Calculated properties

## Lu₄CSeS (Imma, #74)
r2SCAN results
V/N: 21.8 A^3/atom

## Cs₂TlCl₅ (I4mm, #107), -1.5% uniaxial strain parallel to [110]
LDA results
V/N: 31.9 A^3/atom
measured: unstrained Cs2TlCl5 (Pnma): volume 32.49 Å³/atom (diffraction)

## Au₈In (I4/mmm, #139)
PBEsol results
V/N: 17.6 A^3/atom

## Zr₄NbCN₄ (R3m, #160), (0001) in-plane biaxial strain of +1.2%
PET-MAD-S 1.6 (machine-learned potential) results
V/N: 12.2 A^3/atom

## Au₂SnBi (R3̄m, #166)
r2SCAN results
V/N: 24.2 A^3/atom

## Ca2Ag2MnNi7 (Pm)
r2SCAN results
V/N: 14.3 A^3/atom

## HfTa2W8 (C2/m), +1.5% uniaxial strain along [001]
HSE06 results
V/N: 16.6 A^3/atom

## Ni₉GaGe₂ (I4/mmm, #139), I4/mmm site ordering, fraction of unlike pairs = 67%
r2SCAN results
V/N: 11.1 A^3/atom

## TiPdSi2 (Pmmm)
r2SCAN results
V/N: 14.1 A^3/atom

## W₃S₂Se₄ (P3m1, #156), +1.5% uniaxial strain parallel to [112̄0]
rev-vdW-DF2 results
V/N: 20.5 A^3/atom

## TiAu4 (I4/m), +3% uniaxial strain along [110]
HSE12 results
V/N: 16.9 A^3/atom

## sodium lanthanum titanate (P4/mmm, #123)
MACE-MPA-0 (machine-learned potential) results
V/N: 12.0 A^3/atom

## Sn₂CdHgTe₄ (P2/m, #10)
r2SCAN results
V/N: 30.5 A^3/atom

## TiTcPdAl (F4̄3m, #216)
PET-OMat-S (machine-learned potential) results
V/N: 14.6 A^3/atom

## TaIr3O8 (R-3)
vdW-DF-C09 results
V/N: 9.9 A^3/atom

## ordered Sr₀.₂₅Ca₀.₇₅Mg (P4/mmm, #123)
r2SCAN results
V/N: 32.7 A^3/atom

## SrLaZn2Si2 (P-3m1)
r2SCAN results
V/N: 23.2 A^3/atom

## CsKI₂O₆ (Pm, #6), (001) in-plane biaxial strain of +0.75%
MACE-MPA-0+D3(BJ) (machine-learned potential) results
V/N: 19.5 A^3/atom

## SnSi₇C₃Ge₅ (R3m, #160)
PET-MAD-S 1.6 (machine-learned potential) results
V/N: 17.7 A^3/atom

## Pt₅Cu₇ (Cm, #8), (001) in-plane biaxial strain of -1.5%
r2SCAN results
V/N: 13.1 A^3/atom

## ordered In₀.₅Al₀.₅P (P4̄m2, #115), at 2 GPa
PBEsol results
V/N: 22.2 A^3/atom

## MoCo₂PtSi₅ (Cm, #8)
r2SCAN results
V/N: 14.1 A^3/atom

## C4H4Cl2HgN2O (P21/c), at 3 GPa
PET-OMat-S+D3(BJ) (machine-learned potential) results
V/N: 11.6 A^3/atom
measured: C4H4Cl2HgN2O (P21/c) at ambient pressure: volume 13.60 Å³/atom (295 K, diffraction)

## Hg₂BiSbO₆ (R3̄, #148)
r2SCAN results
V/N: 14.1 A^3/atom